crystal & space group & case & theory & remark & result & measured \\
\hline
trigonal Mg4SnSiO8 & P3m1, No. 156 & - & PBEsol & - & K0 109 GPa & - \\
HfW4C5 & R-3m & - & LDA & doubtful: it includes the strain energy of another functional's geometry & heat of formation -0.07 eV per atom & - \\
tetragonal Mn2ZnAl & P4/mmm, No. 123 & uniaxial strain ε = -1.6% along [001] & PET-OMat-S (machine-learned potential) & - & strain energy 1.717 meV atom⁻¹; uniaxial stress σ (positive in tension) -2.096 GPa & - \\
trigonal Co3Cu2 & P-3m1, No. 164 & uniaxially strained by +3.6% along [0001], zero transverse strain & BLYP & - & density of states within about 0.2 eV of the Fermi energy 0.700 states/eV per atom; spin polarization near the Fermi level -53.61 %; maximum local spin moment 1.567 μB & - \\
orthorhombic VNbO4 & Cmmm, No. 65 & alternating spin-up and spin-down (010) planes & PBEsol & - & magnetic moment per atom 0.00 Bohr magnetons per atom & - \\
bulk Janus 3R-MoSSe & - & -1% equibiaxial strain in (0001) & HSE06@PBE & - & calculated bandgap energy 1.14 eV & MoSSe (P3m1): optical gap 1.68 eV (film, 1 layer, photoluminescence) \\
orthorhombic Cu2InAl3 & Fmm2, No. 42 & - & PBEsol & - & first-shell In bond distance (max.) 3.358 angstrom & - \\
NbN & Fm-3m & - & r2SCAN & - & volume per atom 10.7 Å3/atom & volume 10.57 Å³/atom (diffraction) \\
rhombohedral FePt2Ni4 & R-3m, No. 166 & -0.8% equibiaxial strain in (0001) & PBE & - & density of states within about 0.2 eV of the Fermi energy 1.347 states/eV per atom; spin polarization near the Fermi level -71.67 %; maximum local spin moment 2.887 μB; strain energy 2.084 meV atom⁻¹; avg. in-plane stress (+ = tension) -3.452 GPa & - \\
Cd4SeTe3 & Cm & Cm order with 46% unlike pairs & PBE & doubtful: it includes the strain energy of another functional's geometry & energy relative to the Cm ordering with 42% unlike pairs -2.283 meV atom⁻¹ & - \\
orthorhombic LaYAl2O6 & Imm2, No. 44 & - & PBEsol & doubtful & hole effective mass (harmonic mean over directions) 1.020 m_0 & - \\
tetragonal YSc2GaN4 & I4/mmm, No. 139 & - & PET-OMAD-S (machine-learned potential) & - & K0 187 GPa & - \\
trigonal LiSi2 & P-3m1, No. 164 & - & PBE & - & density of states within about 0.2 eV of the Fermi energy 0.397 states/eV per atom; average Fermi velocity 5.459 10⁵ m/s & - \\
rhombohedral KLuF4 & R-3m, No. 166 & - & PBEsol & - & elastic modulus C44 32.27 GPa; ν (Hill average) 0.274; polycrystalline longitudinal elastic wave velocity vl 4.381 km s⁻¹; speed of sound (shear waves, polycrystal) 2.446 km s⁻¹; elastic Debye temperature θD 329.7 K & - \\
monoclinic LiBiHf2O6 & C2/m, No. 12 & - & PBE & - & lattice parameter a 10.66 angstrom; cell parameter along the b axis 5.710 angstrom; cell length c 5.442 angstrom; mass per unit volume 7.197 g/cm^3; ⟨dNN⟩ 2.032 angstrom; interaxial angle β in the conventional cell 111.2 degrees & - \\
monoclinic ZrHfGe2Si2 & C2, No. 5 & in the ZrTiGe2Si2 lattice & optB88-vdW & - & density of states within about 0.2 eV of the Fermi energy 0.315 states/eV per atom & - \\